Compound & Space group & Case & Theory & Result & experiment \\
\hline
BaCdHf2Se6 & P-31m & - & r2SCAN+rVV10 & net magnetization 0.00 μB/atom & - \\
FePtSn$_2$ & P$\bar{3}$m1 & - & GGA-PBE & highest magnetic moment on any atom 2.25 μB; saturation magnetisation μ_0M_s 0.00 T; magnitude of the spin polarization at the Fermi level 0.0 %; FM stabilisation energy against the most favourable competing order -44 meV per magnetic atom & - \\
BrCs$_2$I$_5$Mg$_2$ & I4/mmm & - & rev-vdW-DF2 & formation enthalpy -1.33 eV per atom & - \\
M-type lutetium orthotantalate & C2/c & - & r²SCAN & r2SCAN electronic dielectric constant 4.39 & LuTaO4 (M'-type fergusonite, P2/a, P2/c): electronic permittivity = 4.18 (ceramic, 300 K, infrared reflectivity fit) \\
BMoRe$_2$ & Cmcm & - & r²SCAN & G 185.8 GPa; modulus of elasticity 476 GPa & - \\
KCu2(SO4)2(OH)2 & C2/m & - & r²SCAN & mass density 3.36 g/cc; cohesive energy E$_c$ 4.10 eV per atom & - \\
CoK$_3$Mn$_2$P$_3$ & Pmmn & - & r²SCAN & net magnetization 0.27 μB/atom & - \\
cooperite (platinous sulfide) & - & - & HSEsol & net magnetization 0.00 μB/atom & - \\
natrite (disodium carbonate) & - & - & PBE0 & formation enthalpy -1.79 eV per atom & formation enthalpy = -1130.7 kJ/mol (298.15 K) \\
Pt$_2$TiZn & I4/mmm & - & r²SCAN & bulk elastic modulus 214 GPa & - \\
Eu$_2$H$_2$Se & P$\bar{3}$m1 & - & GGA-PBE & formation enthalpy -1.15 eV per atom & - \\
Tl2AuInSe4 & I4/mcm & - & HSE & calculated minimum direct band gap 0.97 eV & - \\
CoFe$_3$Ir$_3$Mn & R$\bar{3}$m & - & r²SCAN & highest magnetic moment on any atom 3.70 μB; saturation magnetisation μ_0M_s 1.98 T; magnitude of the spin polarization at the Fermi level 27 %; FM stabilisation energy against the most favourable competing order 62 meV per magnetic atom & - \\
F$_6$HfRa & Fm$\bar{3}$m & - & r²SCAN & r2SCAN electronic dielectric constant 1.81 & - \\
CaO$_5$Ti$_2$ & Cmcm & - & r²SCAN & mass density 3.02 g/cc; energy relative to competing phases 102 meV per atom; cohesive energy E$_c$ 6.51 eV per atom & - \\
Cs2AgMnF6 & I4/mmm & - & r2SCAN+U & formation enthalpy -2.65 eV per atom & - \\
Ti2NbAu & Fm-3m & - & r²SCAN & calculated E$_g$ 0.00 eV & - \\
boron nitride (BN) & F$\bar{4}$3m & - & vdW-DF-cx & net magnetization 0.00 μB/atom & - \\
CdNa$_2$S$_2$ & Ibam & - & r2SCANh & calculated E$_g$ 2.86 eV & - \\
LaAgGa2 & Cmcm & no spin & r2SCAN+rVV10 & bulk elastic modulus 80 GPa & - \\
alpha-chromium sesquioxide & - & - & r²SCAN & formation enthalpy -2.44 eV per atom & formation enthalpy = -1140 kJ/mol, or -2.363 eV/atom \\
KClO4 & Pnma & - & HSE & net magnetization 0.00 μB/atom & - \\
Au$_3$Li$_2$Mn$_4$ & Amm2 & - & r²SCAN & calculated E$_g$ 0.00 eV & - \\
CuRbS$_3$Zr & Cmcm & - & HSE & calculated E$_g$ 1.50 eV & band gap = 1.44 eV (diffuse reflectance) \\
CoFeMoO6 & P-421m & - & r2SCAN+rVV10 & highest magnetic moment on any atom 3.77 μB; saturation magnetisation μ_0M_s 0.00 T; FM stabilisation energy against the most favourable competing order -126 meV per magnetic atom & - \\
AlLu$_2$Ni$_3$Si$_4$ & Ibam & - & GGA-PBE & net magnetization 0.00 μB/atom & - \\
rock-salt lead monosulfide & - & - & GGA-PBE & volume 27.1 A^3/atom & volume = 26.06 Å³/atom (250 K, diffraction) \\
TlP4Cl & P21/m & - & r2SCAN+rVV10 & mass density 4.03 g/cc; cohesive energy E$_c$ 3.33 eV per atom & - \\
B3 silver monobromide & - & - & r2SCAN+rVV10 & formation enthalpy -0.36 eV per atom & AgBr (Fm-3m): formation enthalpy = -100.37 kJ/mol (298 K) \\
Tl2CdZrSe4 & I-42m & - & HSE & calculated minimum direct band gap 1.93 eV & - \\
Al$_2$Be$_3$EuO$_7$ & Cm & - & r²SCAN & mass density 4.85 g/cc; energy relative to competing phases 73 meV per atom; cohesive energy E$_c$ 6.20 eV per atom & - \\
B$_2$Be$_2$Ta & I4/mmm & - & r²SCAN & net magnetization 0.00 μB/atom & - \\